DFT results

tetragonal RbPmF₄ (P4/mmm); HSE06 hybrid DFT (remark: 4f levels left out); calculated band-gap energy 8.4 eV
CdI2-type titanium ditelluride; r²SCAN+D4; calculated band-gap energy 0.0 eV; vs measured: band gap 0 eV (metallic, no gap)
hexagonal RbTaSe₃ (P6₃mc); HSEsol; calculated band-gap energy 0.3 eV
LaHBr2 (P63/mmc); HSE06 hybrid DFT; calculated band-gap energy 4.9 eV
monoclinic Zn₃Sn₃As₂P₄ (Cm); HSE06 hybrid DFT; calculated band-gap energy 0.2 eV
tetragonal KHfReO₆ (P4/nmm); r2SCAN meta-GGA; calculated band-gap energy 1.4 eV
triclinic iron phosphate (FePO₄) (P1); r2SCAN meta-GGA; calculated band-gap energy 2.5 eV
RbCu2I3 (Cmcm); HSEsol; calculated band-gap energy 3.5 eV
rhombohedral magnesium indium selenide (MgIn₂Se₄) (R-3m); HSE06 hybrid DFT; calculated band-gap energy 1.3 eV
monoclinic Li₃Cu₂FeO₆ (C2/m); r²SCAN+U; calculated band-gap energy 0.6 eV
LiCeCuP2 (P3m1); HSE06 hybrid DFT; calculated band-gap energy 1.2 eV
monoclinic lithium oxalate (Li₂C₂O₄) (C2/m); DD-r²SCANH; calculated band-gap energy 7.1 eV